- Cd(ClO3)2 (space group Fdd2): r2SCAN+rVV10 volume 12.8 Å³ per atom
- chalcopyrite MgSiP₂ (space group I-42d, #122): DFT-r2SCAN volume 20.9 Å³ per atom [expt.: volume 20.65 Å³/atom (diffraction)]
- LiCl·H₂O (space group Pmma, #51): DFT-r2SCAN volume 11.2 Å³ per atom [expt.: LiH2ClO (Cmcm): volume 11.26 Å³/atom (173 K, diffraction)]
- PaSiSe (space group I4/mmm): DFT-r2SCAN volume 21.4 Å³ per atom
- Y2MgNi2 (space group P4/mbm): DFT-r2SCAN volume 20.2 Å³ per atom
- MnCl₂ (space group P-3m1, #164): r2SCAN+U volume 24.2 Å³ per atom
- LaHSe (space group P6₃/mmc, #194): r2SCAN+rVV10 volume 19.6 Å³ per atom
- IrPTe (space group Pbca, #61): HSE06+D3 volume 18.1 Å³ per atom
- 3R-Ta₂CS₂ (space group R-3m, #166): r2SCAN+rVV10 volume 15.8 Å³ per atom
- Pb₂(HF₂)(PF₆)F₂ (space group P-1, #2): r2SCAN+rVV10 volume 12.8 Å³ per atom
- Ag₃PO₄ (space group C2/c, #15): DFT-r2SCAN volume 13.8 Å³ per atom [expt.: Ag3PO4 (P-43n): volume 13.68 Å³/atom (diffraction)]
- Al₁₂As (space group R-3m, #166): DFT-r2SCAN volume 16.2 Å³ per atom